We ran r²SCAN on the Mn-Co-Sn compound MnCo2Sn3 (Cmmm) and found that its V/N is 17.9 Å³/atom. We ran r²SCAN on the (0001) facet of vanadium gold carbide (V2Au4C) (P-3m1) and found that its E_surf is 0.79 J/m2. We ran r²SCAN on barium niobium sulfide (BaNbS3) (P6_3/mmc) and found that its mass per unit volume is 4.57 g/cm3, its formation energy with respect to competing phases is 19 meV per atom, its E_coh per atom is 5.19 eV per atom and its density of states at the Fermi level is 0.27 per eV per atom. When the (111) surface of Ti3TlC (Pm-3m) is calculated with r²SCAN, the E_vac − E_F is 4.49 eV. We ran r²SCAN on cesium zinc zirconium selenide (Cs2ZnZrSe4) (Fddd) and found that its mass per unit volume is 4.17 g/cm3, its formation energy with respect to competing phases is 25 meV per atom and its E_coh per atom is 3.75 eV per atom. In the lab, Sr2TiO4 (I4/mmm) shows a formation enthalpy of -2288 kJ/mol (298 K, Kubaschewski's thermochemical tables). We ran PBE0 on Ruddlesden-Popper distrontium titanate (I4/mmm) and found that its formation energy is -3.19 eV per atom. In experiments on SiO (amorphous), the formation enthalpy is -445.6 kJ/mol (298 K). We ran r²SCAN+rVV10 on silicon(II) oxide (P4/nmm) and found that its formation energy is -1.28 eV per atom. When magnesium tin oxide (MgSn2O5) (Cmcm) is calculated with r²SCAN, the V/N is 13.0 Å³/atom.